Simulation summary

DFT (PBEsol) gives tetragonal Nb₂TiSi₂ (#127) a lowest optical phonon at the zone centre (negative if imaginary) of 136.8 cm⁻¹.
DFT (PBEsol) predicts that Hg-site In in tetragonal HgBeS₂ (#115) (on 1 of 8 sublattice sites) has a substitution energy of 0.37 eV.
r2SCAN+D3(BJ) predicts that monoclinic InSe₂ (#12) has a shear modulus (Hill average) of 14.36 GPa, a Young's modulus (Hill average) of 37.59 GPa and a Poisson's ratio (Hill average) of 0.309.
hybrid DFT (HSE06) gives a (100)-oriented surface of tetragonal Al₃ZnPt₄ (#139) (10.0 Å thin film) (remark: doubtful) a density of states within about 0.2 eV of the Fermi level of 0.282 states/eV per atom.
DFT (PBEsol) gives orthorhombic ordered Hg₀.₂₅Zn₀.₂₅Cd₀.₅S (#38) a volume of 23.5 Å³ per atom.
r2SCAN+SOC predicts that S-site P (site 1 of 2) in orthorhombic ordered ScSe₀.₂₅S₀.₇₅ (#65) (on 1 of 12 sublattice sites) (remark: doubtful: it includes the strain energy of another functional's geometry) has a substitution energy of 0.45 eV.
hybrid DFT (HSE06) gives a (001)-oriented surface of tetragonal Sn₂Pd₄La (#136) (4.2 Å thin film) a work function of 4.01 eV.
DFT (r2SCAN) gives rhombohedral Pd₃IrAs₈ (#148) a formation energy of -0.39 eV per atom.
DFT (r2SCAN) predicts that a (101)-oriented surface of tetragonal PtTe (#131) (6.8 Å thin film) has a surface energy of 0.53 J/m².
r2SCAN+rVV10 predicts that the (10-10) surface of MgHf2Ni4Al (P-3m1) (10.7 Å film) has a work function of 3.93 eV.
PET-OMat-S (machine-learned potential) predicts that orthorhombic MnY₂Se₂S₂ (#74) has a bulk modulus of 58 GPa.
rVV10 predicts that Pt substituting for Sn in ZrSnS2Se2 (C2/m) (1 in 6) has a density of states within about 0.4 eV of the Fermi level of 0.250 states/eV per atom.
r2SCAN+rVV10 gives Al-site Ge in γ-titanium aluminide (on 1 of 16 sublattice sites) a density of states within about 0.4 eV of the Fermi level of 0.779 states/eV per atom.
hybrid DFT (HSE06) gives a neutral native Cu interstitial in trigonal Al₃CuLa₃Si₂ (#157) (27-atom supercell) a density of states within about 0.4 eV of the Fermi level of 0.303 states/eV per atom.
WC gives a (110)-oriented surface of monoclinic Cu₂Ba₃Si₄ (#12) (7.7 Å thin film) a density of states within about 0.2 eV of the Fermi level of 0.629 states/eV per atom.
DFT (PBEsol) predicts that monoclinic Hf₆C₅O (#12) (remark: doubtful) has a density of states within about 0.4 eV of the Fermi level of 0.208 states/eV per atom.
optB88-vdW predicts that the (001) surface of Pd2Ge3 (Pnma) (6.3 Å film) has a work function of 4.51 eV.
DFT (r2SCAN) gives monoclinic magnesium sulfide (MgS) (#8) a volume of 22.6 Å³ per atom. In the lab, MgS (Fm-3m) shows a volume of 17.61 Å³/atom (diffraction).
HSE06+D3 predicts that a free-standing 2D crystal of monoclinic ordered HfS₁.₂₅Se₀.₂₅Te₀.₅ (#6) (2 layers thick) has a calculated smallest direct gap of 0.608 eV.
DFT (r2SCAN) predicts that a slab model of the (001) surface of AuPd₈Fe₂ (approximately 12 Å thick, indexed in the ordered unit cell, with Cu on the outermost Pd sites) has a work function of 4.48 eV.
DFT (r2SCAN) gives a (111)-oriented surface of cubic In₂Y₆N (#225) (11.1 Å thin film) a work function of 3.57 eV.
hybrid DFT (HSE06) predicts that the (11-20) surface of Cu4GaTe5 (R3m) (4.2 Å film) (remark: doubtful: it includes the strain energy of another functional's geometry) has a surface energy of 0.19 J/m².
r2SCAN-L gives orthorhombic SnZr₃N (#63) a density of states within about 0.4 eV of the Fermi level of 0.504 states/eV per atom.
hybrid DFT (HSE06) predicts that a (100)-oriented surface of monoclinic rubidium tin trichloride (RbSnCl₃) (#11) (11.0 Å thin film) has a calculated smallest direct gap of 4.332 eV.
TM predicts that a neutral Nb-on-Ge antisite defect (next to 8 Ge, 2 Nb, 1 Si and 3 Ti) in monoclinic NbTi₃Ge₅Si₃ (#3) (36-atom host supercell, chemical potentials taken from the elemental phases) (remark: doubtful: it includes the strain energy of another functional's geometry) has a formation energy of 1.58 eV.
HSEsol gives orthorhombic Hf₂B₃ (#63) a density of states within about 0.2 eV of the Fermi level of 0.182 states/eV per atom.
DFT (PBEsol) gives a (001)-oriented surface of orthorhombic Ni₃Rh₂ (#71) (12.8 Å thin film) a calculated band gap of 0.00 eV.
PBEsol+DMFT predicts that antiperovskite PtCr₃N (remark: not the ground state) has a largest lasting moment of a d shell in the paramagnet of 0.794 μB and a largest instantaneous moment of a d shell of 2.195 μB.
HSE12 gives a slab model of the (001) surface of AgBS₂ (approximately 9 Å thick, indexed in the ordered unit cell, with Te on the outermost S sites) an ionization potential of 6.38 eV.
hybrid DFT (HSE06) predicts that Ta-site Hf (site 2 of 4) in monoclinic ordered Ta₀.₅Nb₀.₅As₀.₁₂₅P₀.₈₇₅ (#8) (on 1 of 8 sublattice sites) has a substitution energy of -0.19 eV.
PBEsol+U gives a (001)-oriented surface of tetragonal rubidium tetrachlorochromate(II) (Rb₂CrCl₄) (#139) (7.9 Å thin film) a net magnetic moment of 0.57 μB per atom.
DFT (r2SCAN) predicts that monoclinic ordered In₂S₁.₅Se₁.₅ (#8) has a calculated widest gap near the Fermi level of 1.195 eV and a calculated gap between filled and empty levels of 1.195 eV.